trigonal Ga3PAsSb [P3m1] | DFT-PBEsol | density of states within about 0.2 eV of the Fermi level 0.035 states/eV per atom | shear modulus (Hill average) 38.76 GPa | Young's modulus (Hill average) 97.05 GPa | elastic constant C11 120.9 GPa | elastic constant C12 39.90 GPa | elastic constant C13 32.06 GPa
hexagonal La2Pd2GeAs [P-6m2], at 1 GPa | rev-vdW-DF2 | volume 22.8 Å³/atom
Nb10CoRh [C2/m], +3% biaxial strain in the (100) plane, other dimensions held | rVV10 | theoretical band gap 0.00 eV
trigonal Mg2Y3Zn [P-3m1] | DFT-PBEsol | resistivity times mean free path, ρλ (in the basal plane) 14.07 10⁻¹⁶ Ω m² | resistivity times mean free path, ρλ (along c) 17.61 10⁻¹⁶ Ω m² | Poisson's ratio (Hill average) 0.279 | longitudinal speed of sound in a polycrystal 4.406 km/s | transverse speed of sound in a polycrystal 2.439 km/s | elastic Debye temperature 277.4 K
GdGa3O6 [R3], -2.4% uniaxial strain along [0001] | DFT-PBEsol (remark: without LO-TO splitting) | top optical phonon 678 cm-1
cubic CuNiP [F-43m] | LAK | energy of formation -0.23 eV/atom
Cr2Mn3Al [P4/mmm] | PET-OMat-S (machine-learned potential) (remark: without LO-TO splitting) | top optical phonon 372 cm-1
orthorhombic Rb2CuBi [Cmcm] | DFT-PBEsol | shear modulus (Hill average) 6.11 GPa | Young's modulus (Hill average) 16.18 GPa | Poisson's ratio (Hill average) 0.323 | longitudinal speed of sound in a polycrystal 2.158 km/s | transverse speed of sound in a polycrystal 1.104 km/s
rhombohedral MgMnC2O6 [R-3], -1.5% biaxial strain in the (10-10) plane, other dimensions held | hybrid DFT (HSE06) | net moment 0.50 μB/atom
wurtzite gallium nitride, +2.4% uniaxial strain along [11-20] | rMS-RPBEl | volume 11.7 Å³/atom; vs experimental value: unstrained GaN (P63mc): volume = 11.52 Å³/atom (diffraction)
CsKS [R-3m] | DFT (r2SCAN) | energy of formation -1.23 eV/atom
monoclinic MgV2Te4 [C2/m] | DFT-PBEsol | energy of formation -0.44 eV/atom
trigonal InGa3P3Sb [P3m1], on the lattice of InGa3As3Sb | PET-MAD-S 1.6 (machine-learned potential) | lowest optical phonon at the zone centre (negative if imaginary) 50.86 cm⁻¹
MgCdSnS3 [P3m1] | HSEsol | theoretical band gap 1.16 eV
hexagonal Hf4SbC2As [P-6m2] | DFT (r2SCAN) | density of states within about 0.2 eV of the Fermi level 0.475 states/eV per atom
hexagonal lithium peroxide [P-62m], +3% uniaxial strain along [1-100] | PET-OMAD-S (machine-learned potential) | energy relative to the unstrained cell 3.100 meV/atom | uniaxial stress, positive in tension 4.055 GPa
monoclinic TlInSe2O6F2 [Pm] | DFT (r2SCAN) | mean electronic relative permittivity 3.418 | long-wavelength refractive index (mean over directions) 1.849
PdAuIn2 [P-3m1], -1.5% biaxial strain in the (0001) plane | hybrid DFT (HSE06) | lowest optical phonon at the zone centre (negative if imaginary) 92.86 cm⁻¹
CsCl-type CoGa | DFT (r2SCAN) | lattice constant a 2.844 Å | density 9.287 g/cm³ | mean distance to the nearest neighbour 2.463 Å; vs experimental value: a = 2.878 Å (diffraction)
La2YScO8 [Cm] | hybrid DFT (HSE06) | volume 13.5 Å³/atom
tetragonal HfPt2 [I4/mmm] | BLYP | theoretical band gap 0.00 eV
orthorhombic SiGe [Amm2] | hybrid DFT (HSE06) (remark: without LO-TO splitting) | top optical phonon 485 cm-1; vs experimental value: Si0.5Ge0.5 (diamond-type random alloy, Fd-3m): highest zone-centre phonon = 490 cm⁻¹ (film, 300 K, Raman scattering)
tetragonal TaTiGe [I4/mmm] | MS-PBEl | energy of formation -0.45 eV/atom
monoclinic Bi4Se4IBr2Cl [Cm] | HSE06+D3(BJ) | bulk modulus 24 GPa